Calculated properties

| Compound | Space group | Case | Theory | Remark | Result | experimental value |
|---|---|---|---|---|---|---|
| SrAuZn2Ge | I4mm, #107 | - | r²SCAN | - | shear modulus 34 GPa; Young's modulus 89 GPa | - |
| monoclinic AgO | - | (110) surface plane | r²SCAN | may be polar | surface energy 0.88 J/m2 | - |
| Li5SbO5 | C2/m, #12 | - | diffusion Monte Carlo on cohesion (with LDA's fixed nodes, against r2SCAN) | - | correction by diffusion Monte Carlo to the cohesive energy 0.05 eV per atom | - |
| CaPdSn | Pnma, #62 | - | r²SCAN | - | density 6.48 g/cm³; energy above competing phases -42 meV/atom; cohesive energy 3.99 eV/atom; states at Fermi level 0.37 per eV per atom | - |
| Sr8Y4CuW3O24 | P-1 | - | r2SCAN+U+rVV10 | - | volume 13.8 Å³/atom | - |
| FeRh5Al6 | Immm, #71 | - | r²SCAN | - | net magnetic moment 0.00 μB/atom | - |
| Mg2Ir12Si7 | P-6, #174 | - | r²SCAN | - | net magnetic moment 0.00 μB/atom | - |
| Co3Ga3Ge | R-3m | - | r²SCAN | - | density 8.40 g/cm³; energy above competing phases 73 meV/atom; cohesive energy 3.89 eV/atom; states at Fermi level 0.40 per eV per atom | - |
| cubic SrSnO3 | Pm-3m | (110) surface | r²SCAN | - | surface energy 1.40 J/m2 | - |
| Ba2AgInP2F2 | P-4m2, #115 | light: 1069, lifetime: 1, gap: HSE06, bands: semilocal | HSE06, with r2SCAN's spin-orbit correction | - | calculated band gap in the cell 1.01 eV | - |
| TlSc4S3 | P63/mmc, #194 | (10-13) surface plane | r²SCAN | - | surface energy 1.00 J/m2 | - |
| Ba2V2O7 | P-1 | - | HSE06 | - | calculated least direct gap 5.17 eV | band gap 3.09 eV (powder, UV-visible absorption edge) |
| Co2Al3 | P-3m1, #164 | - | r²SCAN | - | formation energy -0.35 eV/atom | - |
| Ta2CrB2 | P4/mbm, #127 | - | r²SCAN | - | formation energy -0.73 eV/atom | - |
| Ca2Au2Al | C2/c, #15 | - | r²SCAN | - | bulk modulus 59 GPa | - |
| MgCuAs | F-43m, #216 | - | r²SCAN | - | relative energy of the ZrBeSi-type form 37 meV per atom | - |
| MnNi4Al3 | R-3m, #166 | - | r²SCAN | - | volume 11.8 Å³/atom | - |
| LaMnB | P4/nmm, #129 | - | r²SCAN | the magnetic order is undecided | net magnetic moment 0.00 μB/atom | - |
| forsterite (Mg2SiO4) | - | - | diffusion Monte Carlo on cohesion (with LDA's fixed nodes) | - | cohesive energy by diffusion Monte Carlo 5.852 eV per atom | - |
| BaBe3O4 | P-62c, #190 | - | r²SCAN | - | bulk modulus 144 GPa | - |
| Mn2Sn3O8 | P63mc, #186 | - | HSE06 | - | calculated band gap 1.88 eV | - |
| MgIn8 | I4/mmm, #139 | - | r²SCAN | - | volume 25.4 Å³/atom | - |
| Ba3Ti2O7 | I4/mmm, #139 | - | HSE06 | - | calculated least direct gap 3.42 eV | - |
| LaPdBi | F-43m | - | r2SCAN+rVV10 | - | bulk modulus 80 GPa | - |
| Lu2Fe2Cl | P63/mmc, #194 | - | r²SCAN | - | bulk modulus 68 GPa | - |
| Fe6AlGe | P4/mmm | - | r²SCAN | - | largest atomic moment 2.70 μB; magnetisation 1.80 T; size of the spin polarisation at Fermi level 34 %; lead of parallel spins over the best other order 138 meV per magnetic atom | - |
| Rb2CN2 | C2/m | (110) surface | r²SCAN | - | surface energy 0.33 J/m2 | - |
| CaMgSi | Pnma | - | r2SCAN+rVV10 | - | density 2.26 g/cm³; cohesive energy 3.46 eV/atom | - |
| SrCuSeF | P4/nmm, #129 | - | HSE06 | - | calculated band gap 2.49 eV | SrCuSeF (P4/nmm): optical gap 2.8 eV (at an unstated temperature, by optical transmission, on a film) |
| FeZn | P4/mmm, #123 | (101) surface plane | r²SCAN | - | surface energy 1.74 J/m2 | - |
| HgBeTe2 | I-42d, #122 | - | r2SCAN+rVV10 | - | relative energy of the α-NaFeO2-type form 322 meV per atom | - |
| Ba2Sb2O7 | Imma, #74 | (100) surface plane | r²SCAN | - | surface energy 1.55 J/m2 | - |